At the r2SCAN meta-GGA level, Au2InSb in Pm shows a DOS near E_F (about ±0.4 eV) of 0.388 states/eV per atom.
According to DFT (PBEsol), GaCo2Sc in Cmcm has a density of 7.155 g/cm³, a mean nearest-neighbour (NN) spacing of 2.467 angstrom, a lattice parameter a of 2.963 angstrom, a b of 10.21 angstrom, a unit cell dimension c of 7.133 angstrom and a mean Co-site bond distance (CN = 9) of 2.631 angstrom.
According to AM05, TaB3 in R-3m (remark: doubtful: it includes the strain energy of another functional's geometry) has a heat of formation of -0.53 eV atom⁻¹.
According to PET-OMat-S (machine-learned potential), NiBa4P in P2/m has an average volume per atom of 48.2 Å3/atom.
According to GAM, CoFe3Nb2 in P63/mmc has a magnetic moment of 1.50 Bohr magnetons per atom.
At the PET-MAD-S 1.6 (machine-learned potential) level, PtAg2F6 in P-3m1 shows a minimum optical phonon frequency ω_min at the Γ point (imaginary modes negative) of -85.67 cm-1.
According to MACE-MPA-0 (machine-learned potential), BAl4P4As in I-4 (remark: without LO-TO splitting) has a highest phonon wavenumber at q = 0 (without LO–TO splitting) of 460 cm-1.
At the r2SCAN+SOC level, Na2TiWN4 in I-4 (remark: doubtful) shows a hole effective mass m_h* harmonically averaged over directions of 1.716 m_0.
According to PET-OMAD-S (machine-learned potential), Al5SiS4 in I4/m has a Voigt–Reuss–Hill shear modulus of 37.50 GPa, a polycrystalline Young's modulus (Hill) of 93.12 GPa, an elastic tensor component C11 of 113.2 GPa, an elastic tensor component C12 of 29.18 GPa, an elastic tensor component C13 of 28.03 GPa and an elastic tensor component C33 of 146.8 GPa.
According to MACE-MPA-0 (machine-learned potential), Lu3S4 in I-43d (remark: without LO-TO splitting) has a highest phonon wavenumber at q = 0 (without LO–TO splitting) of 285 cm-1.
At the DFT (PBEsol) level, Tl2IrPO8 in Cmmm shows a heat of formation of -1.01 eV atom⁻¹.
According to r2SCAN meta-GGA, Pb2HfSrO6 in F-43m has an electron effective mass m* of 0.37 m_0.
According to optB88-vdW, Ag2RbCsBr6 in P4/mmm (ordering with P4/mmm symmetry, 67% of pairs unlike) has a DOS near E_F (about ±0.4 eV) of 0.302 states/eV per atom.
At the DFT (PBEsol) level, PdNbSi in Imma shows a DOS near E_F (about ±0.2 eV) of 0.555 states/eV per atom.
At the r2SCAN meta-GGA level, MnPtPd2 in P4/mmm shows an elastic tensor component C13 of 152.9 GPa, an elastic tensor component C33 of 244.9 GPa, an elastic tensor component C44 of 100.2 GPa, a maximum local spin moment of 4.239 Bohr magnetons, an orbital moment of the most magnetic element of 0.013 Bohr magnetons and a Poisson's ratio (Voigt–Reuss–Hill average) of 0.326.
At the MACE-MPA-0 (machine-learned potential) level, VTa4CrB6 in P2/m shows an average volume per atom of 11.2 Å3/atom.
According to r2SCAN meta-GGA, Ga2In2N3As in P3m1 (uniaxial strain ε = -1.6% along [0001]) has a lattice parameter a of 3.584 angstrom, a unit cell dimension c of 11.51 angstrom, a density of 6.303 g/cm³, a mean nearest-neighbour (NN) spacing of 2.063 angstrom, a minimum distance from N to its nearest neighbors of 1.925 angstrom and a maximum distance from N to its first-shell neighbors of 2.174 angstrom.
At the DFT (PBEsol) level, WSrO4 in I41/amd shows a heat of formation of -2.67 eV atom⁻¹. When WSrO4 (I41/a) is measured, the formation enthalpy is -1639 kJ/mol (298 K, Barin's thermochemical tables).
At the HSEsol level, Sn3V2S10 in C2/m (cell parameters taken from V2Sn3Se10) shows a calculated lowest direct bandgap of 0.581 eV.
At the MACE-MPA-0 (machine-learned potential) level, TaO2 in I41/a (strained +4.5% in shear between [110] and [001]) shows an elastic strain energy of 6.726 meV per atom and a shear stress component of 4.010 GPa.
According to rev-vdW-DF2, H2VO3 in C2/c (non-spin-polarized) has a DOS near E_F (about ±0.4 eV) of 0.349 states/eV per atom and a ΔE with respect to the FM-initialized state of 105.8 meV per V atom.
At the r2SCAN meta-GGA level, AuCoBa2N in P4/mmm ((001)-plane biaxial strain: +1%) shows an out-of-plane strain ε_⊥ for the (001) orientation of -0.215 %.
According to r2SCAN meta-GGA, NiFe3 in Pm-3n has a magnetic moment of 2.28 Bohr magnetons per atom.
At the MACE-MPA-0 (machine-learned potential) level, ilmenite-type TiNiO3 (uniaxial strain ε = -1% along [0001]) shows an elastic strain energy of 0.665 meV per atom and a uniaxial stress (tension positive) of -2.031 GPa.